Calculated properties

| Formula | Space group | Case | Theory | Remark | Result | observed |
|---|---|---|---|---|---|---|
| GaIr$_{16}$Nb$_{4}$Y$_{8}$Si$_{11}$ | Imm2 | - | AM05 | - | N(E) within ~0.4 eV of E$_{F}$ 0.572 states/eV per atom | - |
| AlNb$_{2}$C MAX phase | - | substitutional strontium impurity at the niobium site, 1 in 16 | DFT (r2SCAN) | - | a-axis lattice constant 3.140 angstrom; c-axis lattice parameter 14.10 angstrom; mean distance between the dopant and its 3 nearest neighbours 2.503 angstrom; relative change in volume per atom 3.375 % | - |
| lithium oxide(001) | P4$_{2}$/mnm | 18.4 Å film | DFT (LDA) | - | calculated E$_{gap}$ 3.2 eV | bulk Li2O (Fm-3m): band gap 8.0 eV |
| ilmenite-type magnesium metagermanate | R$\bar{3}$ | substitutional ruthenium impurity at the germanium site, 1 in 8 | hybrid DFT (HSE06) | doubtful | calculated widest band gap in the vicinity of the Fermi level 2.314 eV | undoped MgGeO3 (Pbca): optical gap 5.68 eV (polycrystal, 295 K, diffuse reflectance) |
| CoRu$_{3}$(0001) | P6$_{3}$/mmc | 8.3 Å film | MS0 | - | N(E) within ~0.2 eV of E$_{F}$ 1.041 states/eV per atom | - |
| Pd$_{8}$Ca$_{3}$Ba | P3m1 | substitutional lanthanum impurity at the calcium site (next to 4 Ca and 12 Pd), 1 in 9 | DFT (r2SCAN) | - | a-axis lattice constant 5.495 angstrom; c-axis lattice parameter 9.032 angstrom; mean distance between the dopant and its 16 nearest neighbours 3.256 angstrom; relative change in volume per atom 0.626 % | - |
| pyrite-type GeN$_{2}$ | - | substitutional carbon impurity at the germanium site, 1 in 16 | HSE12s | - | calculated widest band gap in the vicinity of the Fermi level 1.895 eV; calculated HOMO-LUMO gap 1.840 eV | - |
| TiZrHf$_{2}$N$_{4}$ | P4/mmm | - | optB86b-vdW+U | - | N(E) within ~0.4 eV of E$_{F}$ 0.377 states/eV per atom | - |
| Z-phase CrNbN(110) | - | 8.5 Å film | hybrid DFT (HSE06) | - | work function φ 3.7 eV | - |
| L21 AlCu$_{2}$Ti | - | substitutional nickel impurity at the aluminum site, 1 in 8 | DFT (r2SCAN) | - | substitution energy 0.8 eV | - |
| Ta$_{4}$Sr$_{5}$O$_{15}$ | P$\bar{3}$m1 | - | DFT-PBEsol | - | harmonic average of the effective mass of holes over crystal directions 1.514 m_0 | - |
| CuUSb$_{2}$(100) | P4/nmm | 4.3 Å film | DFT (r2SCAN) | doubtful: it includes the strain energy of another functional's geometry | surface energy 0.7 J/m² | - |
| Ba2AuP | - | (110) film, about 8 Å thick (on the ordered crystal's own axes) | PBEsol+D3 | - | ionization energy 3.0 eV | - |
| Sc4Ga3Ge | Pmm2 | Sn substituting for Ga (site 1 of 3), 1 in 12 | DFT-PBEsol | - | substitution energy 0.0 eV | - |
| Al$_{2}$Ga$_{3}$PAs$_{4}$(010) | Cm | 8.0 Å film | WC | doubtful: it includes the strain energy of another functional's geometry | surface energy 0.8 J/m² | - |
| MoWNb$_{2}$Se$_{8}$ | P$\bar{6}$m2 | - | rev-vdW-DF2 | - | N(E) within ~0.4 eV of E$_{F}$ 0.420 states/eV per atom | - |
| PdHf$_{6}$As$_{2}$ | P31m | substitutional yttrium impurity at the hafnium site (4-fold site), 1 in 18 | DFT-PBEsol | - | N(E) within ~0.4 eV of E$_{F}$ 0.630 states/eV per atom | - |
| Rh$_{2}$ZrHf$_{3}$ | P4mm | substitutional vanadium impurity at the hafnium site (next to 5 Hf, 4 Rh and 4 Zr), 1 in 12 | MACE-MPA-0 (machine-learned potential) | - | substitution energy 1.2 eV | - |
| InIr$_{2}$O$_{6}$ | P$\bar{3}$1m | - | DFT (LDA) | - | N(E) within ~0.4 eV of E$_{F}$ 0.751 states/eV per atom; maximum local spin moment 0.002 μ_B | - |
| Cu$_{2}$MgO$_{4}$ | Imma | - | DFT (LDA) | - | N(E) within ~0.4 eV of E$_{F}$ 0.760 states/eV per atom; maximum local spin moment 0.001 μ_B | - |
| tetragonal germanium dioxide | - | substitutional ruthenium impurity at the germanium site, 1 in 8 | hybrid DFT (HSE06) | - | substitution energy 1.9 eV | - |
| Al$_{2}$InP$_{2}$As | Imm2 | - | DFT-PBEsol | - | V/N 23 A^3/atom | - |
| AlInTe$_{3}$(100) | P2$_{1}$/c | 12.4 Å film | DFT (r2SCAN) | - | calculated E$_{gap}$ 1.2 eV | - |
| GaPdF$_{6}$ | P$\bar{1}$ | - | r2SCAN+SOC | doubtful: it includes the strain energy of another functional's geometry | ΔH$_{f}$ -2.1 eV per atom | - |
| In$_{6}$PSb$_{5}$(100) | C2/m | 12.9 Å film | DFT-PBEsol | - | surface energy 0.5 J/m² | - |
| Sr5N2S2 | C2/m | (010) surface, 9.7 Å film | optB88-vdW | - | E$_{vac}$ − E$_{CBM}$ 2.5 eV | - |
| Cu$_{3}$ScY$_{2}$ | P4/mmm | neutral yttrium vacancy, 24-atom cell | OFR2 | - | N(E) within ~0.4 eV of E$_{F}$ 0.788 states/eV per atom | - |
| Ga$_{2}$Zn$_{7}$Sc$_{3}$(100) | C2/m | 12.7 Å film | hybrid DFT (HSE06) | - | calculated E$_{gap}$ 0.0 eV | - |
| Fe$_{4}$ScAs$_{2}$ | P4$_{2}$/mnm | - | PET-OMat-S (machine-learned potential) | - | incompressibility 110 GPa | - |
| GaAl$_{7}$Co$_{2}$Rh$_{2}$Ir$_{4}$ | Cm | middle pair | HISS | doubtful: it includes the strain energy of another functional's geometry | defect–defect interaction energy (negative if attractive) -0.006 eV | - |
| Ruddlesden-Popper ZrBa$_{2}$O$_{4}$ | I4/mmm | substitutional cobalt impurity at the zirconium site, 1 in 5 | r2SCAN+rVV10 | - | net spin magnetic moment per cell 5 μ_B; maximum local spin moment 3.270 μ_B | - |
| Bi$_{3}$Ga$_{3}$Y$_{10}$ | P$\bar{6}$2m | substitutional lutetium impurity at the yttrium site (next to 3 Bi, 2 Ga and 10 Y), 1 in 20 | SOGGA11 | - | N(E) within ~0.4 eV of E$_{F}$ 0.697 states/eV per atom | - |